r²SCAN+rVV10 run on cubic KBa12Ir4 (Im-3) finished: maximum local moment m_max = 0.08 μB, spontaneous magnetization = 0.03 T, absolute DOS spin polarization at EF = 7 %
r2SCAN meta-GGA run on rhombohedral neodymium(III) oxide (R-3c), non-spin-polarized (remark: 4f levels left out) finished: computed energy gap = 4.29 eV [lab value: Nd2O3 (P-3m1): band gap = 4.4 eV (optical measurement)]
G₀W₀@r²SCAN run on monoclinic Ti3SnO8 (P2) finished: computed smallest vertical QP gap minus fundamental QP gap (G₀W₀ without e–h interaction) = 0.20 eV
r2SCAN meta-GGA run on tetragonal HfWC2 (I41/amd) finished: theoretical density = 14.25 g/cm^3, energy relative to the most stable decomposition products = 199 meV atom⁻¹, cohesive energy Ec = 7.82 eV/atom, total DOS at the Fermi energy = 0.37 per eV per atom
r2SCAN meta-GGA run on monoclinic KMo2O4 (C2/c) finished: theoretical density = 5.19 g/cm^3, energy relative to the most stable decomposition products = 9 meV atom⁻¹, cohesive energy Ec = 5.42 eV/atom
r2SCAN meta-GGA run on monoclinic Zr2Se3S3 (Pm) finished: computed smallest direct band-gap energy Eg,dir = 1.17 eV
RPBE run on (10-14) rhombohedral Cu3S2 surface (R32) finished: adsorption energy of atomic hydrogen at the GGA-RPBE level = -0.05 eV
r²SCAN+U run on hexagonal Ba2NiNbO6 (P63/mmc), neutral oxygen vacancy defect (Vac_O) finished: total magnetic moment change ΔM upon vacancy formation = 0.00 μB
a hydrogen-like model (on r²SCAN's band mass) run on DyZnAsO (P63mc), interstitial H (remark: a hydrogen-like estimate; 4f levels left out) finished: depth ΔE of the deepest defect level from the closer of Ec and Ev = 0.03 eV, acceptor ionization energy = 0.03 eV
r²SCAN+rVV10 run on tetragonal CaMg8Hg22RuSe32 (P-42m) finished: E_f = -0.54 eV/atom
r2SCAN meta-GGA run on Zr2BN (R-3m), (01-15) surface finished: surface energy γ = 2.10 J/m^2
r²SCAN+rVV10 run on DyOCl (P4/nmm) finished: theoretical density = 7.19 g/cm^3, energy relative to the most stable decomposition products = -122 meV atom⁻¹